Calculations on the (001) surface of Ti2GeO6 in P42/mnm (8.8 Å film) with HSE06 hybrid DFT yield a calculated min. direct gap of 3.222 eV. With sX-LDA, we obtain for the RhAsS(001) surface in #198 (d_slab = 14.4 Å) a calculated min. direct gap of 0.769 eV. Calculations on SrAgTeF in P4/nmm with OFR2 yield a calculated min. direct gap of 1.532 eV. With r2SCAN+D4, we obtain for the BaSr₂O₃(100) surface in #71 (d_slab = 5.5 Å) a calculated min. direct gap of 1.408 eV. With r2SCAN+D3(BJ), we obtain for an isolated sheet of TiS₂ in #12 (2-layer slab) a calculated min. direct gap of 0.610 eV. With DFT (PBEsol), we obtain for the Sr₂VN₃(001) surface in #15 (d_slab = 6.1 Å) a calculated min. direct gap of 1.722 eV. Calculations on LaTaO₄ in #88 with vdW-DF2 yield a calculated min. direct gap of 4.395 eV. With HSE06 hybrid DFT, we obtain for the hexagonal LaBr₃(0001) surface (d_slab = 15.6 Å) a calculated min. direct gap of 4.638 eV. Experiment gives bulk LaBr3 (P63/m) an optical gap of 5.4 eV (10 K, synchrotron luminescence excitation spectra).